Computed values

According to PBE, Zr$_{9}$Cr$_{4}$Fe in P6$_{3}$/mmc has a largest local spin magnetic moment μ$_{spin}$ of 0.880 μ_B.
At the PBEsol level, Co2RuAl in Fm-3m shows a density of states within about 0.2 eV of the Fermi energy of 0.782 states/eV per atom, an average Fermi velocity of 2.907 10⁵ m/s, a spin polarization near the Fermi level of -23.31 %, a largest local spin magnetic moment μ$_{spin}$ of 1.462 μ_B, a directionally averaged bare plasma frequency of 4.814 eV and a directionally averaged resistivity–mean free path product of 8.776 10⁻¹⁶ Ω m².
At the PBE+D3(BJ) level, SiAsCl in Ima2 (at 1 GPa) shows a distance from chlorine to the furthest atom in its first coordination sphere of 2.348 Å and a dilatation ΔV/V of -6.873 %.
According to PBE, fcc Rh has a c$_{44}$ of 187.6 GPa. In experiments on it, the C44 is 184 GPa (fcc, 300 K).
According to GFN1-xTB (tight binding), ordered Zr$_{0.25}$Ti$_{0.75}$O$_{2}$ in P$\bar{4}$m2 (+1.5% uniaxial strain along [110]) has a theoretical band gap E$_{g}$ of 1.60 eV.
At the PBEsol level, a sheet of ScSnSbSe4 shows an average nearest-neighbor distance of 2.774 Å, a z$_{max}$ − z$_{min}$ of the atomic positions of 10.03 Å, an a-axis length of 3.985 Å and an average Se-site bond length (first coordination sphere) of 2.850 Å.
At the WC level, CoFe in Cmm2 (+4.5% biaxial strain in the (010) plane) (remark: doubtful: it includes the strain energy of another functional's geometry) shows an energy difference ΔE with respect to the unstrained lattice of 41.23 meV per atom.
At the r2SCAN level, rock-salt SnS in Fm-3m shows a longitudinal sound speed in the polycrystalline material of 4.494 km/s, a polycrystalline transverse sound velocity of 2.556 km/s and a θ$_{D}$^el of 291.1 K. Experiment gives SnS (Pnma) a longitudinal speed of sound of 3715 m/s (ultrasonic pulse echo) and a transverse speed of sound of 1701 m/s (ultrasonic pulse echo). Experiment gives SnS (orthorhombic, Pnma) a Debye temperature of 270 K (80 K).
According to r2SCAN, NbN in I41md has a volume per atom of 10.9 Å^3/atom. In the lab, NbN (Fm-3m) shows a volume of 10.57 Å³/atom (diffraction).
According to LDA, MnSe2 in Pa-3 has an E$_{form}$ of -0.37 eV per atom.
At the r2SCAN level, ordered Sn$_{0.25}$Si$_{0.75}$O$_{2}$ in C2 (remark: doubtful) shows a hole effective mass (harmonic mean over directions) of 4.275 m0.
At the PBE level, a sheet of ZrS2 (+0.75% uniaxial strain along a shortest lattice vector) shows an average nearest-neighbor distance of 2.572 Å, a z$_{max}$ − z$_{min}$ of the atomic positions of 2.889 Å, a shortest Zr–neighbor distance in the first coordination shell of 2.572 Å, a distance from zirconium to the furthest atom in its first coordination sphere of 2.578 Å and a transverse in-plane strain ε$_{trans}$ of -0.146 %.
According to PBEsol, Zr$_{3}$GeO$_{8}$ in Cmmm has a density ρ of 5.525 g cm⁻³, an average nearest-neighbor distance of 1.988 Å, an a-axis length of 6.702 Å, a lattice parameter b of 6.722 Å, a lattice constant c of 6.328 Å and an average Zr-site bond length (6 nearest neighbors) of 2.092 Å.
At the MACE-MPA-0 (machine-learned potential) level, InAl3P2As2 in Pmm2 (+1.5% biaxial strain in the (010) plane) shows an energy difference ΔE with respect to the unstrained lattice of 4.902 meV per atom and a mean biaxial stress (tension positive) of 2.218 GPa.
According to r2SCAN, IrCu in R$\bar{3}$m (started as C2/m) has a theoretical band gap E$_{g}$ of 0.00 eV.
According to PET-OMAD-S (machine-learned potential), ordered Ta$_{0.5}$Nb$_{0.5}$Sb in Cm has a lowest ω$_{opt}$(Γ) (< 0 if imaginary) of 75.84 cm^-1.
According to PBEsol, PtAl in P4/mmm (on the lattice of PtFe) has an average nearest-neighbor distance of 2.618 Å and an average Al-site bond length (10 nearest neighbors) of 2.633 Å.
According to Stillinger-Weber (force field), ZnCdSeTe in Pmm2 (+2% uniaxial strain along [010], other dimensions held) has an energy difference ΔE with respect to the unstrained lattice of 2.985 meV per atom and a stress along the uniaxial loading direction (positive for tension) of 1.712 GPa.
At the PBE level, InGaPAs in P1 (P1 order with 58% unlike pairs) shows a density ρ of 4.825 g cm⁻³, an average nearest-neighbor distance of 2.466 Å, an a-axis length of 7.146 Å, a lattice parameter b of 7.162 Å and a lattice constant c of 8.280 Å.
According to SevenNet-l3i5 (machine-learned potential), Mg4TeSeS2 in Cm has a volume per atom of 26.6 Å^3/atom.
According to PET-MAD-S 1.6 (machine-learned potential), SrLuAl$_{4}$Ge$_{4}$ in P2/m (remark: without LO-TO splitting) has a highest phonon wavenumber at q = 0 (without LO–TO splitting) of 336 cm^-1.
According to PET-MAD-S 1.6+D3(BJ) (machine-learned potential), ordered WS$_{1.75}$Se$_{0.25}$ in P3m1 (+1% biaxial strain in the (0001) plane) has a volume per atom of 18.6 Å^3/atom.
According to MS2, rock-salt TaC (remark: without LO-TO splitting) has a highest phonon wavenumber at q = 0 (without LO–TO splitting) of 559 cm^-1.
At the PBE level, CuMn$_{2}$BiTe$_{4}$ in Cm (+3% biaxial strain in the (010) plane) shows a volume per atom of 33.8 Å^3/atom.
According to PET-OMat-S (machine-learned potential), gamma-Si$_{3}$N$_{4}$ in Fd$\bar{3}$m has a relative total energy (I$\bar{4}$3d phase taken as zero) of 56.33 meV per atom.
According to PBE, CaHfO$_{2}$S in P4/mmm (at 9 GPa) has an a-axis length of 4.011 Å, a lattice constant c of 4.978 Å, a density ρ of 5.861 g cm⁻³, an average nearest-neighbor distance of 2.268 Å, a shortest O–neighbor distance in the first coordination shell of 2.005 Å and a distance from oxygen to the furthest atom in its first coordination sphere of 2.005 Å.
At the PBE level, alpha-ZrSi in Pnma (-1.5% biaxial strain in the (010) plane) shows a theoretical band gap E$_{g}$ of 0.00 eV. In the lab, unstrained ZrSi (B27, Pnma) shows a band gap of 0 eV (metallic, no gap).
At the B3PW91 level, MoSSe in P6$_{3}$mc shows a theoretical lowest direct band-gap energy E$_{dir}$ of 2.578 eV.
At the PBE level, BaYAgCuO$_{5}$ in P4mm (+1% biaxial strain in the (001) plane, other dimensions held) (remark: doubtful) shows a density of states within about 0.2 eV of the Fermi energy of 0.428 states/eV per atom.
At the r2SCAN level, Bi2FeAlO6 in R3 (+1% biaxial strain in the (0001) plane) (remark: not the ground state) shows a volume per atom of 12.0 Å^3/atom.
According to PBEsol, Sc$_{3}$Y$_{2}$N$_{5}$ in C2/m has a volume per atom of 12.5 Å^3/atom.
According to PET-OMat-S (machine-learned potential), ordered AgSe$_{0.5}$S$_{0.5}$ in R$\bar{3}$m has a bulk modulus of 80 GPa.